First-principles data

GGA-PBEsol run on PtPd2Te3Se3 (space group P3m1) finished: mean density of states in a window of roughly ±0.2 eV centred on EF = 0.452 states/eV per atom
GGA-PBEsol run on Fe5Ga(100) surface (space group C2/m), film 6.9 angstroms in thickness finished: work function φ = 4.22 eV
GGA-PBEsol run on NbMo2Pt4Al4 (space group Cm) (remark: doubtful: the average over energy may be far from the value at the Fermi level itself, and can even change the other way) finished: mean density of states in a window of roughly ±0.4 eV centred on EF = 0.599 states/eV per atom
PET-MAD-S 1.6 (machine-learned potential) run on PbGeSi14C4 (space group P1) finished: formation energy = 0.30 eV/atom
RS-DDH run on beta-BiTaO4 finished: theoretical widest band gap in the vicinity of the Fermi level = 4.392 eV, theoretical E_LUMO − E_HOMO = 4.392 eV; vs lab value: band gap 3.06 eV (powder, UV-vis diffuse reflectance)
DD-RSH-CAM run on wurtzite-stannite MgCu2SiS4, Ga substituting for Cu (Ga_Cu), x_Ga = 12.5% finished: theoretical widest band gap in the vicinity of the Fermi level = 2.746 eV, theoretical E_LUMO − E_HOMO = 2.746 eV; vs lab value: undoped MgCu2SiS4 (Pmn21): band gap 3.2 eV (powder, UV/Vis/NIR diffuse reflectance)
GGA-PBEsol run on BeZnS2(010) surface (space group Cm), film 3.6 angstroms in thickness finished: E_vac − E_CBM = 2.78 eV
GGA-PBEsol run on Y4Ir7Ge6 (space group Im-3m), neutral Ir self-interstitial (Ir_i), 34-atom cell, chemical potentials of the pure elements finished: formation enthalpy = 4.13 eV
LDA run on Ta4Ga2C, thin (100)-oriented layer, thickness: approx. 7 Å, indexing: ordered cell, substitution: Nb for outermost Ta finished: mean density of states in a window of roughly ±0.2 eV centred on EF = 0.756 states/eV per atom
HSE run on In4GaPAs4(010) surface (space group Cm), film 6.3 angstroms in thickness finished: VBM depth below vacuum = 5.38 eV
HISS+SOC run on Sb2SnSe5 (space group P1) finished: theoretical widest band gap in the vicinity of the Fermi level = 2.398 eV, theoretical E_LUMO − E_HOMO = 2.398 eV
r2SCAN+SOC run on PtPd2Au(10-10) surface (space group R-3m), film 8.0 angstroms in thickness finished: mean density of states in a window of roughly ±0.2 eV centred on EF = 1.311 states/eV per atom
optB88-vdW run on Mg2LaPd(110) surface (space group Cmcm), film 11.9 angstroms in thickness finished: work function φ = 3.65 eV
r2SCAN+D4 run on kurgantaite SrCaH2B5O10Cl, Si substituting for B (Si_B) (site 5 of 5), substituted fraction x = 1/10 finished: total spin magnetic moment of the cell = 1 Bohr magnetons, max. atomic spin moment ms = 0.242 Bohr magnetons
HSE run on IrGa4Al (space group I4/mcm) finished: single-crystal elastic constant C33 = 270.3 GPa, single-crystal elastic constant C44 = 20.19 GPa, Hill-averaged Poisson ratio = 0.331
LDA run on CaInClBr2 (space group Cmcm), neutral Cl vacancy, 30-atom cell, from the pure elements (remark: doubtful: it includes the strain energy of another functional's geometry) finished: formation enthalpy = 4.16 eV
r²SCAN run on Al5N4As (space group Cm), neutral N vacancy (site 1 of 2), 30-atom cell finished: average outward displacement of the defect's nearest neighbors = 0.001 Å, maximum atomic displacement in the host lattice = 0.337 Å
GGA-PBEsol run on AuCuF6 (space group P21/c), (010) surface, 11.0 Å film finished: work function φ = 8.52 eV
N12 run on InGa3Se3S (space group R3m), Al substituting for Ga (Al_Ga) (next to 1 Ga and 3 S), substituted fraction x = 1/12 (remark: doubtful: it includes the strain energy of another functional's geometry) finished: energy of substitution = -0.18 eV
HSE12s run on L21 TiCu2Al finished: mean density of states in a window of roughly ±0.4 eV centred on EF = 0.342 states/eV per atom
mBEEF run on Ga4Al2PAs5 (space group Pm), neutral As vacancy (site 5 of 5), 24-atom cell finished: total spin magnetic moment of the cell = 0.924 Bohr magnetons, max. atomic spin moment ms = 0.104 Bohr magnetons
HSE06+D3 run on VOF2 (space group Imm2), sheet, 1 layer finished: energy of cleavage = 0.22 J m-2
AM05 run on Ba2CuO3 (space group Immm), Zn substituting for Cu (Zn_Cu), substituted fraction x = 1/5 finished: mean density of states in a window of roughly ±0.4 eV centred on EF = 0.139 states/eV per atom
LDA run on Cu5ZnO8 (space group F-43m), neutral Zn on the Cu site (Zn_Cu) (4-fold site), 28-atom cell, chemical potentials of the pure elements (remark: doubtful: it includes the strain energy of another functional's geometry) finished: formation enthalpy = -1.67 eV
HSE run on Sr4PSbI2 (space group P2/m) finished: incompressibility = 26 GPa
HSE run on Cu4Al4TeSe3S4 (space group P1) finished: theoretical band gap Eg = 2.43 eV
HSE run on Hf2MoPtSi2(010) surface (space group Pmc21), film 15.4 angstroms in thickness finished: mean density of states in a window of roughly ±0.2 eV centred on EF = 0.524 states/eV per atom
GGA-PBEsol run on Zr6PdTe2 (space group P31m), neutral Pd on the Zr site (Pd_Zr) (12-fold site), 27-atom cell, chemical potentials of the pure elements finished: formation enthalpy = 0.21 eV
HSE run on Hf2TiSe4Te2, neutral Hf vacancy defect (v_Hf) (next to 3 Se and 3 Te) in a sheet, 27-atom cell, chemical potentials of the pure elements (remark: doubtful: it includes the strain energy of another functional's geometry) finished: formation enthalpy = 5.71 eV
MACE-MPA-0 (machine-learned potential) run on NbCoTe2 (space group Cmce) (remark: doubtful: it includes the strain energy of another functional's geometry) finished: formation energy = -0.40 eV/atom
r2SCAN+D3(BJ)-ATM run on Zn8In8PO19 (space group R3m) finished: max. atomic spin moment ms = 0.320 Bohr magnetons
r2SCAN-L run on MgYCo2Cu2 (space group Imm2) finished: magnetization M = 0.27 μB/atom